DFT results

WC run on Ti2FePt (space group P4/mmm) finished: cell volume per atom = 13.8 Å³/atom
SevenNet-l3i5 (machine-learned potential) run on Ru4IrRh3Co6 (space group Pm) finished: cell volume per atom = 12.9 Å³/atom
DFT-r2SCAN run on zinc-blende cobalt mononitride finished: cell volume per atom = 9.4 Å³/atom
DFT-HSE06 run on CoNi8CuSn2 (space group P3m1) (remark: doubtful: the cell isn't fully relaxed) finished: cell volume per atom = 12.7 Å³/atom
EAM (force field) run on TiMoNiCo5 (space group Pmm2) finished: cell volume per atom = 12.4 Å³/atom
DFT-HSE06 run on CdZn4Se4Te (space group R3m), +1% biaxial strain in the (0001) plane finished: cell volume per atom = 25.7 Å³/atom
PET-OMat-S+D3(BJ) (machine-learned potential) run on C6H7FO3 (space group P1), at 4 GPa finished: cell volume per atom = 7.1 Å³/atom; vs lab value: C6H7FO3 (P1) at ambient pressure: volume = 8.39 Å³/atom (150 K, diffraction)
DFT-r2SCAN run on ScAuSn (space group Pnma) finished: cell volume per atom = 21.1 Å³/atom; vs lab value: ScAuSn (F-43m): volume = 22.04 Å³/atom (diffraction)
DFT-PBEsol run on HfZr2Pd4As4 (space group Pm), +1.5% uniaxial strain along [001] finished: cell volume per atom = 17.8 Å³/atom
vdW-DF run on Ni2GeSi (space group P21) (remark: doubtful: it relaxed to a cell whose proportions differ from the given one's by over 8%) finished: cell volume per atom = 13.7 Å³/atom
DFT (LDA) run on Rb2LiCdF6 (space group Fm-3m), +1% biaxial strain in the (001) plane finished: cell volume per atom = 13.8 Å³/atom
rev-vdW-DF2 run on PdS6Br2 (space group P-1) finished: cell volume per atom = 23.4 Å³/atom
DFT-PBEsol run on TaZnAl2 (space group I4/mmm) finished: cell volume per atom = 15.5 Å³/atom
DFT-r2SCAN run on Ti2NbVO8 (space group P2/m) finished: cell volume per atom = 10.8 Å³/atom
DFT-PBEsol run on Cd3CaO4 (space group Cmmm), -0.5% biaxial strain in the (001) plane finished: cell volume per atom = 13.1 Å³/atom
DFT-r2SCAN run on La3Cr2N6 (space group I4/mmm), no spin finished: cell volume per atom = 13.4 Å³/atom
HSE06+D3 run on POCl3 (space group Pmn21), at 1.5 GPa finished: cell volume per atom = 25.1 Å³/atom
HSE06+D3 run on C7H6ClNO2 (space group P-1), at 6 GPa finished: cell volume per atom = 8.4 Å³/atom; vs lab value: C7H6ClNO2 (P-1) at ambient pressure: volume = 10.99 Å³/atom (293 K, diffraction)
DFT-PBEsol run on GdSbO4 (space group P2/c) finished: cell volume per atom = 12.8 Å³/atom
PET-OMAD-S (machine-learned potential) run on Ca2CrP3 (space group P-1), -2% biaxial strain in the (001) plane finished: cell volume per atom = 18.4 Å³/atom
HSE06+D3 run on ZrW2O8 (space group P-3m1) finished: cell volume per atom = 16.9 Å³/atom; vs lab value: ZrW2O8 (P213): volume = 17.44 Å³/atom (diffraction)
Stillinger-Weber (force field) run on Cd5SSeTe3 (space group R3m), +1.5% biaxial strain in the (0001) plane finished: cell volume per atom = 31.3 Å³/atom
DFT-HSE06 run on delafossite AgAlO2 (space group R-3m), -0.8% uniaxial strain along [1-100] finished: cell volume per atom = 11.0 Å³/atom; vs lab value: unstrained AgAlO2 (P63/mmc): volume = 11.09 Å³/atom (diffraction)
GFN1-xTB (tight binding) run on ordered In0.5Al0.5As (space group P3m1) finished: cell volume per atom = 24.4 Å³/atom
r2SCAN+rVV10 run on HfMoSe4 (space group P-3m1) finished: cell volume per atom = 22.7 Å³/atom
LAK run on AlBN2 (space group P3m1) finished: cell volume per atom = 8.3 Å³/atom
DFT-HSE06 run on K2CaH4 (space group I4/mmm) finished: cell volume per atom = 19.7 Å³/atom
DFT-r2SCAN run on SrSnO3 (strontium tin oxide) (space group Imma), +3.6% uniaxial strain along [010] finished: cell volume per atom = 13.6 Å³/atom; vs lab value: unstrained SrSnO3 (Pnma): volume = 13.13 Å³/atom (diffraction)
PET-OMAD-S (machine-learned potential) run on Zr2Ni12Si7 (space group P-3), -1.2% biaxial strain in the (11-20) plane finished: cell volume per atom = 12.0 Å³/atom
PET-MAD-S 1.6 (machine-learned potential) run on Hg2InGa4 (space group C2/m) finished: cell volume per atom = 21.3 Å³/atom
mBEEF run on PbCdSn4Te6 (space group P2/m), at 6 GPa finished: cell volume per atom = 28.2 Å³/atom
DFT-r2SCAN run on Y2CoWO6 (space group R-3), no spin finished: cell volume per atom = 11.1 Å³/atom